Calculated properties

According to r2SCAN, Zn substituting for Ga (site 2 of 2) in InGa2BP4 (Pmm2) (12.5% Zn) has a lattice constant a of 3.694 Å, a lattice constant b of 3.714 Å, a lattice constant c of 11.09 Å, a mean distance from the doped site to its 4 nearest neighbours of 2.313 Å and a change in volume per atom of -0.451 %.
Experiment gives Ta2O5 (Pmmm) a volume of 12.73 Å³/atom (diffraction). At the LDA level, tantala (Cmmm) shows a volume of 13.6 Å³/atom.
When bulk ZnSe0.5Te0.5 (alloy, F-43m) is measured, the band gap is 2.12 eV. According to HSE06@PBE, a (11-20)-oriented ordered ZnSe0.5Te0.5 surface (R3m) (thickness t = 8.3 Å) has a calculated smallest direct gap of 2.616 eV.
According to optB86b-vdW, the (100) surface of Co3B (Pnma) (7.6 Å film) has a density of states within about 0.2 eV of the Fermi level of 1.020 states/eV per atom, a spin polarisation near the Fermi level of -61.21 % and a largest spin moment on one atom of 1.577 μB.
At the PBEsol0 level, MgCd2Zn3O6 (C2) shows a calculated widest gap near the Fermi level of 2.636 eV and a calculated gap between filled and empty levels of 2.636 eV.
At the PBE level, a (111)-oriented alpha-tantalum surface (thickness t = 9.6 Å) shows a mean distance to the nearest neighbour of 2.727 Å, a distance between the film's outermost nuclei of 8.002 Å and a shortest distance between two atoms of 2.608 Å.
In experiments on bulk SbO2 (phase not stated), the optical gap is 2.95 eV (UV spectroscopy). At the LAK level, a (001)-oriented beta-diantimony tetroxide surface (thickness t = 11.7 Å) shows a calculated band gap of 0.00 eV.
At the PBE level, Mn_Sc (site 3 of 3) in ordered In0.25Sc0.75N (Pmm2) ((001) biaxial strain ε = +2% (a {10-10} plane of the underlying hexagonal structure), substituted fraction 1/12) shows a net spin moment of the cell of 4 μB and a largest spin moment on one atom of 3.146 μB.
At the vdW-DF-cx level, Ga_Si (next to 2 Ge, 3 Mo, 3 Si and 2 W) in W2MoGe2Si4 (Cm) (site fraction 1/12) shows a density of states within about 0.4 eV of the Fermi level of 0.198 states/eV per atom.
In experiments on bulk LaCuOS (tetragonal layered LaCuOS-type, P4/nmm), the band gap is 3.14 eV (powder, optical absorption edge). At the HSE06 level, a (11-20)-oriented lanthanum copper oxysulfide surface (P-6m2) (thickness t = 6.0 Å) shows a calculated smallest direct gap of 3.459 eV.
According to PBE+D3(BJ), Vac_Se× (site 3 of 4) in 4H-niobium diselenide (supercell of 36 atoms, under selenium-rich conditions) has a formation energy of 2.84 eV.
At the PBEsol level, Vac_Br× in vacancy-ordered double perovskite cesium hexabromostannate (Fm-3m) (36-atom supercell, referenced to the pure elements) shows a formation energy of 1.59 eV.
According to PBE+D3, a 2D slab of ordered Sb2Se1.5Te1.5 (C2/m) (2-layer stack) has an electron affinity of 4.35 eV.
At the LDA level, a 2D slab of indium monotelluride (R3m) (1 monolayer) (remark: doubtful) shows an electron effective mass of 0.14 m_e.
According to PBEsol, Mg2SiGeO6 (P1) has a volume of 10.1 Å³/atom.
At the r2SCAN+D3(BJ) level, Vac_S× (site 1 of 8) in NbWMo2S8 (P1) (calculated in a cell of 24 atoms) shows a mean outward shift of the defect site's first shell of neighbours of -0.025 Å and a largest shift of a host atom of 0.037 Å.
Experimentally, bulk PbSe (rocksalt, Fm-3m) has a smallest direct gap of 0.29 eV (300 K). At the LDA level, a 2D slab of lead selenide (Cmcm) (3-layer stack) shows a calculated smallest direct gap of 0.856 eV.
At the MACE-MPA-0 (machine-learned potential) level, Cd substituting for Sn (next to 14 Li) in Li7Sn2 (Cmmm) (1 in 8) shows a substitution energy of 1.19 eV.
According to PBEsol, S_N (site 3 of 4) in ordered W0.5Mo0.5N (P3m1) (site fraction 1/16) has a substitution energy of 1.93 eV.
At the r2SCAN+rVV10 level, Te_Se (next to 3 Zr) in ZrMoSe4 (P-6m2) (site fraction 1/16) (remark: doubtful: the average over energy may be far from the value at the Fermi level itself, and can even change the other way) shows a density of states within about 0.4 eV of the Fermi level of 0.207 states/eV per atom.
According to PBEsol, Sb_Ge (next to 3 Ge and 1 Si) in Ge2Si (C2/m) (+0.5% equibiaxial strain in (001) ∥ cubic {311}, replacing 1 in every 24) has a lattice constant a of 13.24 Å, a lattice constant b of 3.986 Å, a lattice constant c of 5.634 Å, a mean distance from the doped site to its 4 nearest neighbours of 2.625 Å and a change in volume per atom of 1.214 %.
According to PET-OMAD-S (machine-learned potential), TiMoGe2Si2 (C2) has a bulk modulus of 153 GPa.
At the rev-vdW-DF2 level, Nb substituting for W (site 1 of 3) in W3MoSe6Te2 (P3m1) (1 in 9) shows a lattice constant a of 3.375 Å, a lattice constant c of 26.53 Å, a mean distance from the doped site to its 6 nearest neighbours of 2.666 Å and a change in volume per atom of 0.411 %.
As measured, the (110) surface of InAs (F-43m) has an electron affinity of 4.9 eV (single crystal, (110) face, photoelectric threshold minus gap). At the PBE level, a (110)-oriented zinc-blende indium arsenide surface (thickness t = 17.2 Å) shows an electron affinity of 4.37 eV.
At the r2SCAN level, Vac_Si× in 3C-silicon carbide (F-43m) (calculated in a cell of 32 atoms) shows a mean outward shift of the defect site's first shell of neighbours of 0.172 Å and a largest shift of a host atom of 0.172 Å.
At the PBE level, zinc-blende SiGe (F-43m) shows a calculated smallest direct gap of 1.284 eV.
At the PBEsol level, Cd2Ni5Zn5 (P-3m1) shows a density of 8.432 g/cm³, a mean distance to the nearest neighbour of 2.494 Å, a lattice constant a of 4.822 Å, a lattice constant c of 8.265 Å and a mean distance from Cd to its 19 nearest neighbours of 3.076 Å.
According to MACE-MPA-0 (machine-learned potential), FeCoNi (I4mm) (remark: without LO-TO splitting) has a highest zone-center phonon of 223 cm-1.
At the PBEsol level, a (110)-oriented zinc-blende mercury selenide surface (thickness t = 6.7 Å) shows an electron affinity of 4.76 eV.
According to PBE+D3, a (100)-oriented Sr2Ca2Bi2O surface (Imm2) (thickness t = 9.6 Å) has an electron affinity of 1.84 eV.
According to PBE, a (100)-oriented FeB-type hafnium monosilicide surface (thickness t = 6.9 Å) has a surface energy of 2.39 J/m2.
According to PBE+D3(BJ), a sheet of GaAlTe2 (P3m1) (3 layers) (remark: doubtful) has an ionization potential of 4.91 eV.